Simulation summary

Compound; Symmetry; Method; Result; experimental value
monoclinic Zr3CoNi4Si4; Pm; r2SCAN; N(E) within ~0.4 eV of E_F 0.617 states/eV per atom; -
macedonite (PbTiO3); -; r2SCAN; mean atomic volume 13 Å³ per atom; volume = 12.68 Å³/atom (298 K, diffraction)